Formula & Space group & System & Method & Remark & Result & lab value \\
\hline
Hf$_2$S$_3$Se & No. 8 & 2D sheet, 2-layer & PBE+D3(BJ) & doubtful & average electron effective mass 0.39 m₀ & - \\
Mg$_2$Cd$_2$SnSiO$_8$ & No. 44 & - & SevenNet-0 (machine-learned potential) & - & volume per atom 12.1 Å3/atom & - \\
Ga$_3$NAs$_2$ & No. 44 & (100) face, 5.7 Å slab & DFT (r2SCAN) & doubtful: it includes the strain energy of another functional's geometry & E$_{surf}$ 0.76 J/m2 & - \\
SiSn & No. 25 & (100) face, 14.9 Å layer with hydrogen surface passivation & hybrid DFT (HSE06) & - & calculated E$_{gap}$ 1.32 eV & - \\
InGaPAs & Pmn21 & (100) surface, 8.3 Å film & DFT (LDA) & - & electron affinity (EA) 4.13 eV & - \\
orthorhombic iridium monosilicide & - & (001) face, 6.3 Å slab & DFT (PBE) & - & WF 4.84 eV & IrSi (Pnma): work function 5.08 eV (photoemission in UHV) \\
BST50 & No. 8 & neutral interstitial oxygen ($\mathrm{O_{i}}$), supercell size: 30 atoms, reference: pure elements & SevenNet-l3i5 (machine-learned potential) & - & defect formation energy 1.40 eV & - \\
TaNb2P3 & P-6m2 & - & vdW-DF-cx & - & DOS near E$_F$ (about ±0.4 eV) 0.269 states/eV per atom & - \\
YTaO4 & P21 & - & DFT (PBEsol) & - & bulk modulus B$_0$ 168 GPa & - \\
lithium oxide & No. 225 & (111) face, 5.3 Å slab & PET-MAD-S 1.6+D3(BJ) (machine-learned potential) & - & E$_{surf}$ 0.99 J/m2 & - \\
thorium oxyselenide & No. 129 & - & PBE0 & - & calculated largest gap near E$_F$ 2.296 eV; calculated HOMO-LUMO energy gap ΔE$_{HL}$ 2.296 eV & band gap 1.65 eV (single crystal, single-crystal optical absorption) \\
HfZrN$_2$ & No. 123 & oxygen substitutional on nitrogen ($\mathrm{O_{N}}$) (next to 4 Hf and 2 Zr), on 1 of 16 sublattice sites & SevenNet-l3i5 (machine-learned potential) & - & substitution energy E$_{sub}$ -1.34 eV & - \\